KMgPO4·6H2O (Pmn21): calculated and measured properties

Formation energy: experiment: -3717 kJ/mol for KMgPH12O10, or -1.541 eV per atom (formation enthalpy, at 298 K); -3724.3 kJ/mol for KMgPO4(H2O)6, or -1.544 eV/atom (formation enthalpy, 298 K) | calculated: DFT-r2SCAN -1.526 eV/atom; r2SCAN+rVV10 -1.556 eV/atom
Volume: experiment: 9.47 Å³/atom (diffraction) | calculated: DFT-r2SCAN 9.28 Å³/atom; the RPA on the volume (on r2SCAN's orbitals) 9.35 Å³/atom; r2SCAN+rVV10 9.15 Å³/atom